First-principles data

According to r2SCAN, CsK(ClO4)2 (P21/m) has an average volume per atom of 17.3 Å^3/atom.

According to HSE06, Ca₃Cu₁₂FeSn₁₆O₄₈ (Cm) has an average volume per atom of 11.2 Å^3/atom.

According to r2SCAN+rVV10, ZnHf₆N₃ (P2₁/m) has an average volume per atom of 15.1 Å^3/atom.

At the r2SCAN level, Pt₇Ge (I4̄2m) shows an average volume per atom of 15.3 Å^3/atom.

According to optB86b-vdW, InS (P6₃/mmc) has an average volume per atom of 26.6 Å^3/atom. In experiments on InS (Pnnm), the volume is 23.29 Å³/atom (diffraction).

According to r2SCAN+U, Ba₁₆Mn₇GeO₃₂ (C2/m) has an average volume per atom of 14.7 Å^3/atom.

According to r2SCAN+rVV10, ScNiSn (P-62m) has an average volume per atom of 17.4 Å^3/atom. Experiment gives ScNiSn (Pnma) a volume of 18.03 Å³/atom (diffraction).

At the r2SCAN+U level, Sr3NiV12O32 (Cm) shows an average volume per atom of 13.5 Å^3/atom.

At the r2SCAN level, Ru₅Ir₄ (I4/mmm) shows an average volume per atom of 13.8 Å^3/atom.

At the r2SCAN+rVV10 level, Na₂PtTe₂ (Cmc2₁) shows an average volume per atom of 26.8 Å^3/atom.

At the HSE06+D3 level, AgCu2PS4 (Pmn21) shows an average volume per atom of 18.0 Å^3/atom.

According to r2SCAN+rVV10, Na₂HgSe₂ (I4/mmm) has an average volume per atom of 28.7 Å^3/atom.

At the r2SCAN level, Ca₇GeRu₁₆O₄₈ (Cm) shows an average volume per atom of 12.5 Å^3/atom.

According to r2SCAN+rVV10, YSc2AsTe3 (P21/m) has an average volume per atom of 28.0 Å^3/atom.

According to r2SCAN+rVV10, Bi₇NbAs₈S₂₄ (P1) has an average volume per atom of 23.9 Å^3/atom.

At the r2SCAN level, Ba₂Bi (I4/mmm) shows an average volume per atom of 45.5 Å^3/atom.